First-principles data

| Crystal | Space group | System | Functional | Remark | Result | measured |
|---|---|---|---|---|---|---|
| tetragonal MnCo<sub>2</sub>Sn | P4/mmm, no. 123 | - | AM05 | - | net magnetic moment μ 1.25 μ_B/atom | MnCo2Sn (Fm-3m): saturation moment per atom = 1.24 μB (low temperature compared to Tc, SQUID magnetometry) |
| orthorhombic TiW<sub>2</sub>CN<sub>2</sub> | Amm2, no. 38 | - | rMS-RPBEl | - | theoretical bandgap energy 0.00 eV | - |
| trigonal In<sub>2</sub>Ga<sub>6</sub>Se<sub>7</sub>S | P3m1, no. 156 | - | r²SCAN+D3(BJ) | - | lowest optical phonon frequency at Γ (imaginary shown as negative) 11.47 cm^-1 | - |
| tetragonal Al<sub>2</sub>PBi | I-42d, no. 122 | - | r2SCAN | - | B<sub>0</sub> 65 GPa | - |
| monoclinic ZrSe<sub>3</sub> | P2<sub>1</sub>/m, no. 11 | +1% uniaxial deformation along [010] | rVV10 | - | lowest optical phonon frequency at Γ (imaginary shown as negative) 40.59 cm^-1 | - |
| beta-Sn | I4<sub>1</sub>/amd, no. 141 | (100)-plane biaxial strain: +1.2% | r2SCAN | - | average volume per atom 27.8 Å^3/atom | unstrained Sn (I41/amd): volume = 27.05 Å³/atom (diffraction) |
| orthorhombic HfSiGe<sub>2</sub>O<sub>8</sub> | Cmmm, no. 65 | - | LDA | - | ΔE<sub>f</sub> -2.65 eV/atom | - |
| monoclinic Ba<sub>3</sub>CdSn<sub>2</sub>O<sub>8</sub> | Pm, no. 6 | - | r²SCAN+D3(BJ) | doubtful: it includes the strain energy of another functional's geometry | ΔE<sub>mix</sub> vs. Pbam Ba<sub>2</sub>SnO<sub>4</sub> and Pbam Cd<sub>2</sub>SnO<sub>4</sub> 20.70 meV/atom | - |
| YCuSnS3 | P21/m | - | r2SCAN | without LO-TO splitting | maximum zone-center phonon frequency (no LO-TO splitting) 303 cm^-1 | - |
| tetragonal KLi<sub>2</sub>BiS<sub>4</sub> | I-42m, no. 121 | - | r2SCAN | - | lowest optical phonon frequency at Γ (imaginary shown as negative) 86.56 cm^-1; average electronic part of the relative permittivity 5.034; mean long-wavelength refractive index 2.244 | - |
| monoclinic Nb<sub>3</sub>W<sub>2</sub>Mo | P2/m, no. 10 | uniaxial strain ∥ [001]: +2.25%, transverse dimensions constant | PBEsol | without LO-TO splitting | maximum zone-center phonon frequency (no LO-TO splitting) 238 cm^-1 | - |
| monoclinic K<sub>2</sub>MgGeSe<sub>2</sub>S<sub>2</sub> | C2, no. 5 | - | DD-RSH-CAM | - | theoretical bandgap energy 4.43 eV | - |
| rock-salt InAs | Fm-3m | -2% biaxial strain in the (001) plane | vdW-DF3-opt2 | - | density of states N(E) averaged over approximately E<sub>F</sub> ± 0.2 eV 0.565 states/eV per atom; Fermi-surface average of v<sub>F</sub> 8.406 10⁵ m/s; strain energy per atom 10.92 meV/atom; mean in-plane normal stress in the tension-positive convention -3.739 GPa | - |
| InGaB2Sb4 | Amm2 | - | r2SCAN | without LO-TO splitting | maximum zone-center phonon frequency (no LO-TO splitting) 509 cm^-1 | - |
| tetragonal RaAuSeF | P4/nmm, no. 129 | - | PBEsol | - | average volume per atom 22.5 Å^3/atom | - |
| monoclinic TiMo<sub>2</sub>NbC<sub>2</sub> | Pm, no. 6 | - | PBEsol | - | lowest optical phonon frequency at Γ (imaginary shown as negative) 169.5 cm^-1; electron-phonon coupling strength λ 0.326; electron mean free path (EMFP) at room temperature 7.549 nm | - |
| CaF2 | Fm-3m | - | PBEsol | - | density 3.260 g/cm^3; mean nearest-neighbour distance 2.346 Å; a 5.418 Å; average nearest-neighbor distance at the 8-coordinate Ca site 2.346 Å | density = 3.18 g/cm³ (CaF2 type), a = 5.463 Å |
| CsYCdCl6 | P312 | on the lattice of CsYCdBr6 | vdW-DF3-opt2 | doubtful: it relaxed to a cell whose proportions differ from the given one's by over 8% | theoretical lowest direct bandgap 3.606 eV | - |
| ScSbSe3 | P21/m | - | r2SCAN | - | Hill shear modulus 14.19 GPa; E<sub>VRH</sub> 35.26 GPa; largest normal-mode wavenumber at the simulation cell's Brillouin-zone center 283.9 cm^-1; VRH Poisson's ratio 0.242; longitudinal wave velocity of the polycrystalline aggregate 2.985 km/s; polycrystalline transverse sound velocity 1.740 km/s | - |
| rhombohedral Nb<sub>3</sub>Mo<sub>3</sub>AgAl | R3, no. 146 | - | BEEF-vdW | - | theoretical bandgap energy 0.00 eV | - |
| triclinic Zn<sub>2</sub>Cd<sub>2</sub>Se<sub>2</sub>TeS | P1, no. 1 | - | HSE06 | - | electron band mass 0.13 m0 | - |
| orthorhombic WTiSi | Pmmn, no. 59 | in the WMoSi lattice | HSE06 | - | density of states N(E) averaged over approximately E<sub>F</sub> ± 0.2 eV 0.366 states/eV per atom | - |
| monoclinic Ag<sub>4</sub>SiGeO<sub>6</sub> | Cm, no. 8 | - | PBEsol | without LO-TO splitting | maximum zone-center phonon frequency (no LO-TO splitting) 924 cm^-1 | - |
| thortveitite-type Lu<sub>2</sub>Si<sub>2</sub>O<sub>7</sub> | - | under 12 GPa | r2SCAN | - | distance from O to its farthest first-shell neighbor 1.616 Å; relative volume variation -6.966 % | - |
| Cd5ZnSSe5 | R3 | -1% biaxial strain in the (0001) plane | r²SCAN+rVV10 | - | average volume per atom 26.5 Å^3/atom | - |
| tetragonal In<sub>2</sub>Ga<sub>3</sub>Sb<sub>5</sub> | I-4m2, no. 119 | - | optB88-vdW | - | theoretical bandgap energy 0.00 eV | Ga0.6In0.4Sb (alloy, F-43m): band gap = 0.4 eV (polycrystal, 300 K, electrical and optical) |
| tetragonal V<sub>2</sub>CO | P4/mmm, no. 123 | - | MACE-MPA-0 (machine-learned potential) | not the ground state | C44 68.77 GPa; VRH Poisson's ratio 0.265; longitudinal wave velocity of the polycrystalline aggregate 7.169 km/s; polycrystalline transverse sound velocity 4.052 km/s; Debye characteristic temperature from elastic data 606.4 K | - |
| hexagonal YAg | P6<sub>3</sub>/mmc, no. 194 | - | MACE-MPA-0 (machine-learned potential) | - | lowest optical phonon frequency at Γ (imaginary shown as negative) 82.82 cm^-1 | - |
| tetragonal ZnSiBi<sub>2</sub> | I-42d, no. 122 | - | PET-OMAD-S (machine-learned potential) | - | average volume per atom 30.1 Å^3/atom | - |
| rhombohedral InGaMgO<sub>4</sub> | R3m, no. 160 | - | PBEsol | without LO-TO splitting | maximum zone-center phonon frequency (no LO-TO splitting) 646 cm^-1 | - |
| rhombohedral Pd<sub>3</sub>CuAu<sub>2</sub>In<sub>6</sub> | R-3, no. 148 | - | PBEsol | - | lowest optical phonon frequency at Γ (imaginary shown as negative) 41.55 cm^-1 | - |
| tetragonal PbSi<sub>4</sub>C<sub>5</sub> | I-4, no. 82 | - | GFN1-xTB (tight binding) | - | electron band mass 0.41 m0 | - |